AM05 gives orthorhombic ordered Ta0.5Nb0.5N (space group Imm2) (remark: doubtful: it includes the strain energy of another functional's geometry) an E_form of -1.26 eV/atom. vdW-DF-cx gives tetragonal Ba2TiPbO6 (space group P4/mmm) an E_form of -2.66 eV/atom. PBE+D3(BJ) gives HgSO4 (space group F-43m) an E_form of -0.72 eV/atom. Experimentally, HgSO4 (Pmn21) has a formation enthalpy of -707.4 kJ/mol (powder, standard thermochemical table). DFT (PBEsol) predicts that orthorhombic BaHfGe2O7 (space group Imma) has an E_form of -2.37 eV/atom.